Calculated properties

[DFT (PBE)] C (Fd-3m), -1.6% biaxial strain in the (001) plane: theoretical electronic band gap = 3.95 eV; vs experiment: C (diamond, Fd-3m): band gap = 5.47 eV (undoped)
[PET-OMat-S (machine-learned potential)] C1 N1 Nb1 Ru1 (#160) (remark: without LO-TO splitting): ω_max(Γ) = 684 cm⁻¹
[DFT (PBEsol)] Ni2 Sn1 Ti1 (#225), on the lattice of ScNi2Sn: density of states within about 0.2 eV of the Fermi energy = 0.703 states/eV per atom, average Fermi velocity = 3.010 10⁵ m/s, largest single-site spin moment (m_max) = 0.000 Bohr magnetons
[DFT (PBEsol)] antifluorite Na2Se (Fm-3m), +3% uniaxial strain along [001]: ρ_calc = 2.633 g/cm^3, average distance from each atom to its closest neighbor = 2.948 Å, min. Na–1NN distance = 2.948 Å, d_max from Na to its first coordination shell = 2.948 Å, average Poisson strain = -0.712 %; vs experiment: unstrained Na2Se (Fm-3m): density = 2.5 g/cm³
[DFT (PBEsol)] Ge1 Si1 Ta1 (#129): density of states within about 0.2 eV of the Fermi energy = 0.272 states/eV per atom, Drude ħω_p (rms average over x, y and z) = 5.523 eV, intraband plasma energy for polarisation parallel to the basal plane = 5.907 eV, c-axis unscreened plasma energy = 4.664 eV, bulk resistivity × MFP, directional mean = 13.56 10⁻¹⁶ Ω m², in-plane ρλ product = 12.31 10⁻¹⁶ Ω m²
[r2SCAN meta-GGA] Al1 C1 Ti1 W1 (#187): heat of formation = -0.51 eV atom⁻¹
[DFT (PBEsol)] rock salt indium(II) selenide (remark: without LO-TO splitting): ω_max(Γ) = 101 cm⁻¹; vs experiment: InSe (gamma (layered), R3m): highest zone-centre phonon = 227 cm⁻¹ (Raman)
[HSE03] antifluorite dirubidium sulfide (#225): theoretical electronic band gap = 2.81 eV
[DFT-LDA] ordered Sn0.5Si0.5O2 (#82) (remark: doubtful): hole eff. mass (directional harmonic avg.) = 4.597 m0
[PBEsol on HSE06 bands+SOC] In1 N3 Sc2 (#139), +2.4% uniaxial strain along [001]: direction-averaged μe at 300 K = 275.9 cm2/V·s, electron mobility parallel to the applied stress at 300 K = 0.119 cm2/V·s, average μe perpendicular to the stress direction at T = 300 K = 413.7 cm2/V·s, p-type carrier mobility at 300 K (orientational average) = 140.9 cm2/V·s, hole mobility along the stress direction at 300 K = 0.529 cm2/V·s, average hole mobility perpendicular to the stress at 300 K = 211.0 cm2/V·s
[DFT (PBEsol)] B2 MgSc (Pm-3m): heat of formation = -0.03 eV atom⁻¹
[PBE+D3(BJ)] fluorite-type strontium difluoride, -1.2% biaxial strain in the (001) plane: volume per atom = 16.1 Å³/atom; vs experiment: unstrained SrF2 (Fm-3m): volume = 15.54 Å³/atom (diffraction)
[PBE+D3(BJ)] Sr2ZnN2 (I4/mmm), on the lattice of Ca2ZnN2: hole eff. mass (directional harmonic avg.) = 0.589 m0
[PET-OMAD-S (machine-learned potential)] niggliite (PtSn): volume per atom = 20.0 Å³/atom; vs experiment: volume = 19.91 Å³/atom (diffraction)
[DFT-LDA] ordered InP0.75As0.25 (#121): C13 = 54.72 GPa, C33 = 97.44 GPa, C44 = 44.10 GPa, Poisson's ratio νH in the Hill approximation = 0.294, Vickers hardness (empirical model) = 4.979 GPa, longitudinal wave velocity of the polycrystalline aggregate = 4.681 km/s
[DFT (PBEsol)] Hf (Im-3m): theoretical electronic band gap = 0.00 eV; vs experiment: Hf (P63/mmc): band gap = 0 eV (a metal, no gap)
[vdW-DF2] C15 ScAl2 (#227): theoretical electronic band gap = 0.00 eV; vs experiment: band gap = 0 eV (C15 (Cu2Mg type), a metal, no gap)
[DFT (PBEsol)] C2 Si1 Zr1 (#160): volume per atom = 13.8 Å³/atom
[PBEsol+D3(BJ)] cubic boron monophosphide, -4.5% biaxial strain in the (111) plane, other dimensions held: hole eff. mass (directional harmonic avg.) = 0.280 m0, elastic strain energy = 76.28 meV/atom, direction-averaged in-plane stress σip (positive for tension) = -26.23 GPa
[DFT (PBEsol)] Al1 Nb1 Rh1 Ru1 (#99): bulk resistivity × MFP, directional mean = 10.43 10⁻¹⁶ Ω m², in-plane ρλ product = 9.993 10⁻¹⁶ Ω m², ρλ figure of merit for c-axis transport = 11.43 10⁻¹⁶ Ω m², Poisson's ratio νH in the Hill approximation = 0.321, longitudinal wave velocity of the polycrystalline aggregate = 6.122 km/s, speed of sound (shear waves, polycrystal) = 3.141 km/s
[DFT (PBE)] TaNb (Pm-3m): density of states within about 0.2 eV of the Fermi energy = 1.449 states/eV per atom, average Fermi velocity = 5.426 10⁵ m/s, Drude ħω_p (rms average over x, y and z) = 9.182 eV, bulk resistivity × MFP, directional mean = 3.975 10⁻¹⁶ Ω m²
[DFT (PBEsol)] hcp Y (P63/mmc): density of states within about 0.2 eV of the Fermi energy = 1.947 states/eV per atom, average Fermi velocity = 2.589 10⁵ m/s, Drude ħω_p (rms average over x, y and z) = 4.122 eV, intraband plasma energy for polarisation parallel to the basal plane = 3.477 eV, c-axis unscreened plasma energy = 5.176 eV, bulk resistivity × MFP, directional mean = 9.982 10⁻¹⁶ Ω m²
[DFT (PBEsol)] Ga1 N3 Sc2 (#164): volume per atom = 10.6 Å³/atom
[DFT (PBE)] ordered K0.5Na0.5Cl (#123): theoretical electronic band gap = 4.65 eV
[DFT (PBEsol)] Al2 B1 P3 (#119), +1% uniaxial strain along [100]: electron band mass = 0.33 m0
[PET-OMAD-S (machine-learned potential)] ordered Cd0.5Hg0.5Se (#160): frequency of the lowest Γ-point optical mode (negative values denote imaginary frequencies) = 25.47 cm⁻¹
[DFT (PBEsol)] LuAg (Pm-3m): bulk modulus B = 85 GPa
[WC] TiRu (Pm-3m), on the lattice of ZrRu: density of states within about 0.2 eV of the Fermi energy = 0.287 states/eV per atom, average Fermi velocity = 5.164 10⁵ m/s
[DFT-LDA] Al2 Ga1 N3 (#139): volume per atom = 8.5 Å³/atom
[GLLB-SC] Cl1 H1 Pb1 (#129), on the lattice of PbFCl: electron band mass = 0.34 m0
[DFT (PBEsol)] gray antimony (Sb), -2.25% biaxial strain in the (10-10) plane: unit-cell edge length c = 10.82 Å, ρ_calc = 6.970 g/cm^3, average distance from each atom to its closest neighbor = 2.902 Å, min. Sb–1NN distance = 2.902 Å, strain along the (10-10) plane normal = 1.847 %; vs experiment: unstrained Sb (hexagonal, R-3m): density = 6.69 g/cm³ (293 K); unstrained Sb (trigonal, R-3m): a = 4.307, c = 11.273 Å
[DFT-LDA] gamma-titanium monoaluminide (#123), 1 + 1 superlattice: theoretical electronic band gap = 0.00 eV; vs experiment: TiAl (phase not stated): band gap = 0 eV (metallic, no gap)